DFT results

Al₄As₃Sb (space group Pmm2) by PBEsol => electron effective mass 0.20 electron masses
NbSiC₂ (space group R3m) by PBEsol => density of states within about 0.2 eV of the Fermi level 0.463 states/eV per atom, mean Fermi velocity 3.382 10⁵ m/s
CuAl3 (space group P4/mmm) by PBEsol => formation energy -0.1 eV per atom
nitratine (NaNO₃), under biaxial strain of -2.4% in the (0001) plane by PBE+D3 => energy relative to the unstrained cell 2.952 meV/atom, mean in-plane stress, positive in tension -1.573 GPa
rhombohedral BiAlO₃, under biaxial strain of +2% in the (0001) plane by PBEsol => lattice constant a 5.467 Å, lattice constant c 13.12 Å, density 8.332 g/cm³, mean distance to the nearest neighbour 1.994 Å, shortest distance from O to its first shell of neighbours 1.905 Å, longest distance from O to its first shell of neighbours 1.985 Å; vs experimental value: unstrained BiAlO3 (perovskite, R3c): density = 8.201 g/cm³ (from unit-cell volume); unstrained BiAlO3 (trigonal, R3c): a = 5.375, c = 13.393 Å
ReSTe, isolated sheet by PBEsol+SOC (remark: doubtful) => work function 4.7 eV
Bi₅SbSe₉, isolated sheet by PBEsol => formation energy -0.3 eV per atom
SrTiO3 (space group Amm2) by PBE+U (remark: doubtful) => volume 12 Å³ per atom; vs experimental value: SrTiO3 (Pm-3m): volume = 11.91 Å³/atom (diffraction)
Co₃InN (cobalt indium nitride) (space group Pm3̄m), FM by PBEsol => magnetic moment 0.5 μB per atom
Ti (space group Im3̄m) by revPBE (remark: doubtful: the cell is unstable against strain in DFT) => elastic constant C11 91.14 GPa, elastic constant C12 111.6 GPa, elastic constant C44 43.18 GPa
Ag₂InGaO₄ (silver indium gallium oxide) (space group P2/m) by r2SCAN+D4 => volume 13 Å³ per atom
Sb₂Te₃ (space group R3̄m), under biaxial strain of +2% in the (0001) plane by optB88-vdW => volume 35 Å³ per atom; vs experimental value: unstrained Sb2Te3 (R-3m): volume = 31.97 Å³/atom (302 K, diffraction)